Eu₂NiGa₁₂ (space group P4/nbm, no. 125) by PBE+U -> mean atomic volume 19.8 Å3/atom
hexagonal ZnSe by GGA-PBEsol -> computed minimum direct band gap 1.069 eV [observed: band gap 2.87 eV (at 15 K, by transmission spectroscopy, on a single crystal)]
ordered Ta₀.₅Nb₀.₅O₂ (space group P2₁/c, no. 14) by PET-OMat-S (machine-learned potential) -> mean atomic volume 12.2 Å3/atom
CoPdNi (space group P3m1, no. 156) by LDA -> total magnetic moment per atom 0.89 Bohr magnetons per atom
In3Al2BN6 (space group P3m1) by r²SCAN -> mean atomic volume 12.3 Å3/atom
SnPb₄Se₅ (space group I4̄m2, no. 119) by PET-OMAD-S (machine-learned potential) -> mean atomic volume 31.8 Å3/atom
GaN (space group Fmm2, no. 42) by LDA -> computed minimum direct band gap 1.815 eV [observed: GaN (2H, P63mc): band gap 3.39 eV (direct)]
Se (space group Pm-3m) by MACE-MPA-0 (machine-learned potential) -> polycrystalline longitudinal sound velocity 3.948 km s⁻¹, transverse sound velocity v_t of the polycrystalline aggregate 1.603 km s⁻¹, elastic-constant Debye temperature T_D 188.7 K [observed: Se (amorphous): longitudinal speed of sound 1.84 km/s (290 K), transverse speed of sound 0.96 km/s (290 K); Se (hexagonal, P3221): Debye temperature 151.7 K (calorimetric, low-temperature limit, below 4 K)]
LiAsF₆ (space group R3̄, no. 148), same cell size and shape as LiPF₆ by HSE06@PBE -> computed minimum direct band gap 8.013 eV
Co₅Ni₂SiGe₃ (space group P6̄m2, no. 187) by PET-OMat-S (machine-learned potential) -> elastic modulus C44 54.44 GPa, Poisson's ratio ν_H in the Hill approximation 0.348, polycrystalline longitudinal sound velocity 5.477 km s⁻¹, transverse sound velocity v_t of the polycrystalline aggregate 2.646 km s⁻¹, elastic-constant Debye temperature T_D 386.1 K
rock-salt BaS (space group Fm-3m), at 1.5 GPa by PBEsol0 -> computed minimum direct band gap 3.995 eV [observed: BaS (NaCl structure, Fm-3m) at ambient pressure: smallest direct gap 3.94 eV (2 K, at X)]
Zn₂GaSi (space group Fm3̄m, no. 225), at a pressure of 8 GPa by LDA (remark: doubtful: the k-mesh, or the interpolation on it, may be too coarse) -> near-Fermi-level density of states (DOS, window half-width ≈ 0.2 eV) 0.406 states/eV per atom, mean magnitude of the group velocity on the Fermi surface 11.10 10⁵ m/s
FeTe2 (space group P63/mmc) by rev-vdW-DF2 -> mean atomic volume 23.6 Å3/atom [observed: FeTe2 (Pnnm): volume 21.44 Å³/atom (diffraction)]
Ca₂AuGaO₄ (space group P4/mmm, no. 123) by MACE-MPA-0 (machine-learned potential) -> mean atomic volume 13.5 Å3/atom
Ta₃Mn₂FeC (space group Fd3̄m, no. 227) by GGA-PBE -> total magnetic moment per atom 0.55 Bohr magnetons per atom
Mn2Fe2Co (space group Cm), +3.6% biaxial strain in the (001) plane, other dimensions held by SevenNet-l3i5 (machine-learned potential) -> elastic strain energy 46.27 meV atom⁻¹, average in-plane stress (tensile positive) 17.06 GPa
LaPt₅ (space group P6/mmm, no. 191), biaxially strained by +3% in the (0001) plane by SevenNet-l3i5 (machine-learned potential) -> mean atomic volume 19.8 Å3/atom [observed: unstrained LaPt5 (P6/mmm): volume 18.42 Å³/atom (diffraction)]
LiBiHfTiO₆ (space group F4̄3m, no. 216), at a pressure of 9 GPa by LDA -> mean atomic volume 11.5 Å3/atom
HgVF₆ (space group P4₂/mcm, no. 132) by r²SCAN -> total magnetic moment per atom 0.12 Bohr magnetons per atom
Cu2AlGaO4 (space group P-3m1) by GGA-PBEsol -> effective mass of electrons 0.54 m0
Rb2CoP2O7 (space group Cc) by PBE+U -> lattice parameter a 7.426 Å, b 12.87 Å, cell parameter along the c axis 9.909 Å, angle between the a and c axes of the conventional cell 110.4 deg
LiSrMnF6 (space group Cc) by PBE+U -> lattice parameter a 5.189 Å, b 9.326 Å, cell parameter along the c axis 10.55 Å, angle between the a and c axes of the conventional cell 91.10 deg
YLaAl₂O₆ (space group P3̄m1, no. 164) by GGA-PBE -> crystal density 4.876 g/cm^3, nearest-neighbor distance averaged over all atoms 1.959 Å, lattice parameter a 3.608 Å, cell parameter along the c axis 11.41 Å, mean distance between the lanthanum site and the 6 closest atoms 2.378 Å
RuBi₂FeO₆ (space group R3, no. 146) by PET-OMat-S (machine-learned potential) -> Voigt–Reuss–Hill shear modulus 33.32 GPa, polycrystalline Young's modulus (Hill) 90.31 GPa, elastic modulus C11 187.9 GPa, elastic modulus C12 127.6 GPa, elastic modulus C13 71.15 GPa, elastic modulus C33 103.7 GPa